Computed values

Within r2SCAN, SrCdBiF (space group P4/nmm, tetragonal) (ε_[110] = -1%, uniaxial) is found to have a lowest q = 0 optical phonon frequency ν_opt (minus sign if imaginary) of 42.50 cm⁻¹.
Ti3VC2Ge2 (space group P3m1, trigonal) was studied in PBEsol, where its elastic tensor component C33 equals 317.0 GPa, its elastic tensor component C44 equals 143.5 GPa, its polycrystalline Poisson's ratio ν (Hill average) equals 0.240, its polycrystalline longitudinal sound velocity equals 7.378 km/s, its transverse acoustic velocity vT in polycrystalline form equals 4.313 km/s and its Debye temperature from elastic wave velocities equals 612.0 K.
Rb2IBrF2 (space group Cmcm, orthorhombic) was studied in r2SCAN, where its volume equals 28 A^3/atom.
RhPt2Zn (space group I-4m2, tetragonal) was studied in HSE03, where its calculated band-gap energy equals 0.0 eV.
Sr6AlFeO2 (space group Fm-3m, cubic) (ε_[111] = -1%, uniaxial) was studied in HSE06, where its magnetic moment equals 0.1 μ_B/atom.
NbV3Ni8 (space group Immm) (+1% biaxial strain in the (001) plane) was studied in r2SCAN, where its N(E) within ~0.4 eV of EF equals 0.664 states/eV per atom, its strain energy per atom equals 3.319 meV/atom and its average of the two in-plane principal stresses (tension taken as positive) equals 4.405 GPa.
BiSbSTe2 (space group C2/m, monoclinic) was studied in r2SCANh, where its calculated band-gap energy equals 0.4 eV.
Ta2Ag (space group I4/mmm, tetragonal) was studied in PBEsol, where its N(E) within ~0.2 eV of EF equals 0.617 states/eV per atom, its mean Fermi velocity ⟨vF⟩ equals 5.489 10⁵ m/s, its ħω_p (directional average) equals 5.986 eV, its intraband plasma energy for polarisation parallel to the basal plane equals 6.398 eV, its Drude plasma frequency for light polarized along c equals 5.062 eV and its bulk resistivity × MFP, directional mean equals 9.320 10⁻¹⁶ Ω m².
Within r2SCAN, Zn6S3Se2Te (space group R3m, rhombohedral) is found to have a unit cell dimension a of 3.962 Å, a c lattice constant of 58.36 Å, a ρ of 4.860 g cm⁻³ and a mean nearest-neighbor separation of 2.386 Å.
Within r2SCAN, Sn3SiO8 (space group R-3, rhombohedral) is found to have a lowest q = 0 optical phonon frequency ν_opt (minus sign if imaginary) of 99.92 cm⁻¹.
La2PtAg3 (space group Pmm2, orthorhombic) was studied in PBEsol, where its volume equals 23 A^3/atom.
Within LDA, IrO2 (iridium dioxide) (space group Pa-3, cubic) is found to have a volume of 9 A^3/atom. In the lab, IrO2 (P42/mnm) shows a volume of 10.68 Å³/atom (diffraction).